Simulation summary

Q: What does r²SCAN give for YSc$_2$AlN$_4$ [Cm, no. 8]?
A: The minimum first-shell coordination distance d$_{min}$ of Al is 2.023 Å and the maximum first-shell Al–neighbour separation r$_{max}$ is 2.166 Å.

Task: estimate the MACE-MPA-0 (machine-learned potential) result for Ti$_2$Co$_2$NiSi$_4$ [P3m1, no. 156] ((11-20) in-plane biaxial strain of -0.75%).
Answer: E$_{strained}$ − E$_{unstrained}$ 1.114 meV per atom and mean biaxial stress (tension positive) -1.753 GPa

Task: estimate the r²SCAN+rVV10 result for GeSb2S4 [R3m] (-1% uniaxial strain along [0001]).
Answer: E$_{strained}$ − E$_{unstrained}$ 0.210 meV per atom and σ$_{uniaxial}$ (tensile > 0) -0.285 GPa

Task: estimate the PBEsol result for a two-dimensional crystal of Al$_2$BN$_3$ (ε$_{biax}$ = -1% in plane).
Answer: VBM depth below vacuum 5.40 eV

Task: estimate the PBE result for ordered Ge$_{0.5}$Si$_{0.5}$O$_2$ [Cmmm, no. 65] (sheared by +3% between the [001] and [010] axes) (remark: without LO-TO splitting).
Answer: highest phonon wavenumber at q = 0 (without LO–TO splitting) 847 cm-1

Task: estimate the PBE result for Ca$_2$In$_2$O$_5$ [C2/c, no. 15].
Answer: calculated E$_{gap}$ 1.14 eV

Q: What does vdW-DF-C09 give for AgCo$_2$Ni [Pmm2, no. 25]?
A: The E$_f$ is 0.34 eV atom⁻¹.

Q: What does LDA give for Ta$_3$AlC$_4$ [Cmmm, no. 65]?
A: The mean density of states in a window of roughly ±0.2 eV centred on E$_F$ is 0.283 states/eV per atom.

Experimentally, CaMg2 (P63/mmc) has a formation enthalpy of -39.4 kJ/mol (Laves phase, 298 K, acid solution calorimetry).
Q: What does PBE give for hexagonal Laves phase CaMg$_2$?
A: The E$_f$ is -0.12 eV atom⁻¹.

Q: What does PET-OMAD-S (machine-learned potential) give for BAl$_2$AsSb$_2$ [P3m1, no. 156]?
A: The lowest Γ-point phonon frequency excluding acoustic modes (imaginary reported as negative) is 52.14 cm-1.

Q: What does r²SCAN give for GeSc$_2$Se$_2$Te$_2$ [I-4m2, no. 119]?
A: The electron effective mass m* is 0.50 mₑ.

Task: estimate the PBEsol result for Cs$_4$PtPdC$_4$ [P-3m1, no. 164].
Answer: lattice parameter a 5.589 Å, c 10.45 Å, crystal density 5.176 g/cc and average nearest-neighbor distance 2.214 Å

Q: What does PBEsol give for a sheet of PtSSe (-0.8% biaxial strain in its plane) (remark: doubtful)?
A: The electron affinity χ is 4.11 eV.

Task: estimate the MACE-MPA-0 (machine-learned potential) result for In2GaAlSb4 [Cm] (+1.5% biaxial strain in the (001) plane).
Answer: mean atomic volume 33.3 Å3/atom

Q: What does WC give for LaLuY$_2$O$_6$ [Pm, no. 6] (uniaxial strain ε = -2% along [010]) (remark: doubtful)?
A: The reciprocal of the direction-averaged inverse hole effective mass is 1.062 mₑ.

Task: estimate the TPSS result for a sheet of GeCrTe3 (+1.2% biaxial strain in its plane).
Answer: net spin moment 0.60 μB per atom

Q: What does r²SCAN give for ordered Ba$_{0.5}$Sr$_{0.5}$HfO$_3$ [P4/mmm, no. 123] (uniaxial strain ε = +2% along [110])?
A: The E$_{strained}$ − E$_{unstrained}$ is 4.355 meV per atom and the σ$_{uniaxial}$ (tensile > 0) is 5.132 GPa.

Task: estimate the HSE06@PBE result for CdSnBr$_4$ [P4/nmm, no. 129].
Answer: calculated E$_{gap}$ 0.80 eV

Experimentally, unstrained ZnGeN2 (Pna21) has a volume of 11.40 Å³/atom (diffraction).
Q: What does PBE+D3(BJ) give for ZnGeN2 [P3m1] (+0.75% biaxial strain in the (0001) plane)?
A: The mean atomic volume is 12.0 Å3/atom.

Q: What does PBE give for Cu$_{15}$Al$_4$ [P4/mmm, no. 123]?
A: The mean density of states in a window of roughly ±0.4 eV centred on E$_F$ is 0.300 states/eV per atom.

Task: estimate the SevenNet-l3i5 (machine-learned potential) result for Pb6HgZnS8 [P2/m].
Answer: lowest Γ-point phonon frequency excluding acoustic modes (imaginary reported as negative) 18.40 cm-1

Task: estimate the PET-MAD-S 1.6 (machine-learned potential) result for Pb$_3$GeSi$_2$N$_8$ [Pm, no. 6].
Answer: E$_f$ 0.19 eV atom⁻¹

Experiment gives AuZn (Pm-3m) at ambient pressure a volume of 15.58 Å³/atom (diffraction).
Task: estimate the PBEsol result for B2 AuZn [Pm-3m, no. 221] (at a pressure of 5 GPa).
Answer: mean atomic volume 14.8 Å3/atom

Task: estimate the PBE result for RuNi$_6$Al [P4/mmm, no. 123] (uniaxial strain ε = +1.6% along [110]).
Answer: average transverse strain -0.591 %